1. RuCo3Si8 [C2/m], at 20 GPa: GFN1-xTB (tight binding) V/N 13.1 A^3/atom
2. zinc-blende ZnSe [F-43m]: PBEsol+D3 V/N 21.7 A^3/atom [observed: volume = 22.55 Å³/atom (diffraction)]
3. S2SeSn3 [Immm]: DFT-PBEsol V/N 24.6 A^3/atom
4. HORb [P21/m], +0.75% biaxial strain in the (010) plane: DFT (LDA) V/N 15.1 A^3/atom
5. SnSi3O8 [Immm]: SevenNet-l3i5 (machine-learned potential) V/N 9.1 A^3/atom
6. Ga3P2Sb [P3m1]: DFT-PBEsol V/N 22.7 A^3/atom
7. In6O12W [R-3], +1% uniaxial strain along [11-20]: DFT (r2SCAN) V/N 12.4 A^3/atom [observed: unstrained In6O12W (R-3): volume = 12.19 Å³/atom (diffraction)]
8. CdO2Sn [P4/nmm], at 1.5 GPa: PBE+D3(BJ) V/N 15.6 A^3/atom